Simulation summary

[MACE-MPA-0 (machine-learned potential)] Cu₂Ag intermetallic (Cmcm): lowest optical phonon at the zone centre (negative if imaginary) = 73.99 cm⁻¹
[PBEsol] B20 PtAl, uniaxial strain ∥ [111]: +1.2%: lowest optical phonon at the zone centre (negative if imaginary) = 97.07 cm⁻¹
[LDA] SrAlSnH (P3m1): lowest optical phonon at the zone centre (negative if imaginary) = 115.7 cm⁻¹
[PET-OMat-S (machine-learned potential)] Cu2Ag5 (C2/m): lowest optical phonon at the zone centre (negative if imaginary) = 65.25 cm⁻¹
[r²SCAN] ordered Cd₀.₄Hg₀.₄Zn₀.₂Se (Cm), -1.5% (001) biaxial strain: lowest optical phonon at the zone centre (negative if imaginary) = 17.34 cm⁻¹
[PBEsol] delta′-niobium nitride: lowest optical phonon at the zone centre (negative if imaginary) = 178.3 cm⁻¹, resistivity from phonons at 300 K (in the basal plane) = 15.86 μΩ cm, resistivity from phonons at 300 K (along c) = 12.72 μΩ cm, electron-phonon coupling constant λ = 0.186, electrons' mean free path at 300 K = 15.44 nm [experimental value: NbN (Fm-3m): electron–phonon coupling constant 0.906 (by McMillan's formula); NbN (cubic, Fm-3m): resistivity 58 μΩ cm]
[PBEsol] ordered ZnS₀.₆Se₀.₂Te₀.₂ (R3m), under biaxial strain of +3% in the (101̄0) plane, other dimensions fixed: lowest optical phonon at the zone centre (negative if imaginary) = 37.22 cm⁻¹
[PBEsol] ordered Mg₀.₄Cd₀.₆Se₀.₂Te₀.₈ (R3m), +2.4% (101̄0) biaxial strain: lowest optical phonon at the zone centre (negative if imaginary) = 21.09 cm⁻¹
[SevenNet-0 (machine-learned potential)] PdSe₂F (C222₁): lowest optical phonon at the zone centre (negative if imaginary) = -64.21 cm⁻¹
[MACE-MPA-0 (machine-learned potential)] orthorhombic perovskite magnesium titanate (Pnma): lowest optical phonon at the zone centre (negative if imaginary) = -174.6 cm⁻¹
[r²SCAN] CsTlIn₂Cl₄ (cesium thallium indium chloride) (P2/m): lowest optical phonon at the zone centre (negative if imaginary) = -73.65 cm⁻¹, mean electronic relative permittivity = 3.770, long-wavelength refractive index (mean over directions) = 1.942
[LDA] Pb2SnSTe2 (P3m1), +0.8% biaxial strain in the (0001) plane: lowest optical phonon at the zone centre (negative if imaginary) = -36.47 cm⁻¹